Simulation summary

PBE gives fct CoPt (FM spin arrangement) a net moment of 1.17 μB per atom. In the lab, CoPt (P4/mmm) shows a net moment of 1.2 μB/atom. Stillinger-Weber (force field) gives ordered ZnS0.5Se0.5 [R3m] (uniaxially strained by +1.6% along [0001]) an energy relative to the unstrained cell of 1.889 meV/atom and a uniaxial stress, positive in tension of 1.779 GPa. HSE06 predicts that Cs2Cu2Br3Cl3 [Fmm2] (on the lattice of Cs2Au2Br3Cl3) has a calculated smallest direct gap of 0.842 eV. PET-OMAD-S (machine-learned potential) predicts that Pt3Cu [Cmmm] has an energy of formation of -0.12 eV per atom.